First-principles data

Q: What does WC give for In3Ga (space group Cmmm)?
A: The enthalpy of formation is 0.02 eV per atom.

Task: estimate the GGA-PBEsol result for ordered In0.2Al0.2Ga0.6Sb (space group Pm, monoclinic) (+2% [001] uniaxial strain).
Answer: E(ε) − E(0) 2.961 meV per atom and uniaxial stress (+ tensile, − compressive) 1.625 GPa

Task: estimate the GGA-PBE result for a freestanding sheet of MoTe2.
Answer: electron effective mass 0.56 m₀

Q: What does GGA-PBE give for NiCu3 (space group Pmmm) (-1.2% biaxial strain in the (001) plane)?
A: The average electron speed at the Fermi level is 4.969 10⁵ m/s, the E(ε) − E(0) is 2.747 meV per atom and the avg. in-plane stress (+ = tension) is -3.022 GPa.

Task: estimate the vdW-DF-cx result for SiWO5 (space group I4mm, tetragonal).
Answer: enthalpy of formation -2.25 eV per atom

Q: What does GGA-PBEsol give for a sheet of CrPSe4 (+2.4% biaxial strain in its plane)?
A: The mean distance to the closest neighbouring atom is 2.275 Å, the out-of-plane distance between the outermost atoms is 3.697 Å, the minimum first-shell distance around Se is 2.200 Å and the d_max from Se to its first coordination shell is 2.564 Å.

Task: estimate the GGA-PBEsol result for PtNiSi2 (space group Pmn2_1, orthorhombic).
Answer: atomic volume 13.4 Å^3/atom

Task: estimate the WC result for InFeO3 (space group R3c, rhombohedral) (treated as non-magnetic) (remark: doubtful: it includes the strain energy of another functional's geometry).
Answer: relative energy vs. the run started from ferromagnetic order 235.7 meV per Fe atom

Q: What does GGA-PBE give for CdSnO3 (space group C2/m, monoclinic) (+1.2% [010] uniaxial strain)?
A: The electron effective mass is 0.19 m₀.

Q: What does GGA-PBEsol give for ordered Sc0.5In0.25Al0.25N (space group C2/m, monoclinic) (+0.8% [100] uniaxial strain) (remark: doubtful: the k-points may have missed a band edge, or a crossing of bands)?
A: The orientationally averaged effective hole mass (harmonic average) is 0.715 m₀.

Q: What does PBE+D3(BJ) give for CdHgBr2I2 (space group P-4m2) (-3% biaxial strain in the (001) plane)?
A: The calculated minimum direct energy gap is 1.206 eV.

Q: What does Tersoff (force field) give for ordered Si0.5Ge0.5 (space group Cm, monoclinic) (-1.2% [010] uniaxial strain)?
A: The atomic volume is 21.1 Å^3/atom.

Task: estimate the HSEsol result for a freestanding sheet of WSeS (remark: doubtful).
Answer: E_vac − E_CBM 3.15 eV

Q: What does PBE0@PBE give for SrCaGa2H2F8 (space group I4/mmm)?
A: The calculated VBM–CBM gap is 7.18 eV.

Q: What does GGA-PBE give for C15 ZrZn2?
A: The electronic DOS in a window of about ±0.2 eV centered on the Fermi energy is 1.278 states/eV per atom.

Q: What does GGA-PBEsol give for HfSiO4 (space group P4/mmm, tetragonal)?
A: The atomic volume is 9.3 Å^3/atom.
When HfSiO4 (I41/amd) is measured, the volume is 10.73 Å³/atom (diffraction).

Q: What does MACE-MPA-0 (machine-learned potential) give for ordered Hf0.25Zr0.5Ti0.25Se2 (space group I-42m, tetragonal)?
A: The frequency of the lowest Γ-point optical mode (negative values denote imaginary frequencies) is 14.10 cm⁻¹.

Q: What does GGA-PBEsol give for a freestanding sheet of WTe2?
A: The mean in-plane stiffness (2D Young's modulus) is 95.68 N/m.

Q: What does revTPSS give for Zr2Rh (space group I4/mcm, tetragonal)?
A: The electronic DOS in a window of about ±0.2 eV centered on the Fermi energy is 1.393 states/eV per atom.

Q: What does r²SCAN+SOC give for zinc blende AlSb (ε_biax = +1% in the (111) plane)?
A: The orientationally averaged effective hole mass (harmonic average) is 0.185 m₀, the E(ε) − E(0) is 2.209 meV per atom and the avg. in-plane stress (+ = tension) is 1.200 GPa.
When unstrained AlSb (zincblende, F-43m) is measured, the hole mass is 0.4 m_e (300 K).

Task: estimate the PET-OMat-S (machine-learned potential) result for Fe2CoNi (space group P2/m, monoclinic) (-1% [010] uniaxial strain).
Answer: atomic volume 11.3 Å^3/atom

Task: estimate the GGA-PBEsol result for Sr2HfPbO6 (space group P4/mmm, tetragonal).
Answer: compression modulus 150 GPa

Task: estimate the RPBE result for MgSnH3 (space group Cmcm).
Answer: calculated VBM–CBM gap 0.00 eV

Q: What does vdW-DF give for AgI-IV?
A: The atomic volume is 36.1 Å^3/atom.
As measured, AgI (P6mm) has a volume of 34.45 Å³/atom (diffraction).

Q: What does GGA-PBEsol give for TiSiC2 (space group P3m1, trigonal) (ε_biax = -0.75% in the (0001) plane)?
A: The orientationally averaged effective hole mass (harmonic average) is 0.348 m₀, the E(ε) − E(0) is 1.202 meV per atom and the avg. in-plane stress (+ = tension) is -2.220 GPa.

Q: What does MACE-MPA-0 (machine-learned potential) give for PdAuSn8 (space group C222, orthorhombic) (ε_biax = -0.75% in the (001) plane)?
A: The atomic volume is 25.2 Å^3/atom.

Q: What does r²SCAN give for AcCl3 (space group P6_3/m, hexagonal)?
A: The frequency of the lowest Γ-point optical mode (negative values denote imaginary frequencies) is 64.15 cm⁻¹, the ⟨ε∞⟩ is 3.202, the directionally averaged long-wavelength refractive index is 1.789 and the optical anisotropy Δn (ne − no) is 0.065.

Q: What does PBE+D3(BJ) give for HfTiSSe3 (space group P3m1)?
A: The atomic volume is 21.7 Å^3/atom.

Task: estimate the rev-vdW-DF2 result for InGaSbCl (space group P3m1, trigonal) (at the lattice parameters of InGaSbBr).
Answer: electronic DOS in a window of about ±0.2 eV centered on the Fermi energy 0.268 states/eV per atom

Task: estimate the LDA result for GaBNSb (space group P-6m2).
Answer: frequency of the lowest Γ-point optical mode (negative values denote imaginary frequencies) -229.4 cm⁻¹

Task: estimate the HSE result for InNbC2 (space group P6_3mc, hexagonal) (at the lattice parameters of InVC2).
Answer: calculated VBM–CBM gap 0.90 eV

Q: What does GGA-PBE give for MoRe (space group R-3m) (on the lattice of MoMn)?
A: The mean distance to the closest neighbouring atom is 2.647 Å and the mean Re-site bond distance (CN = 12) is 2.710 Å.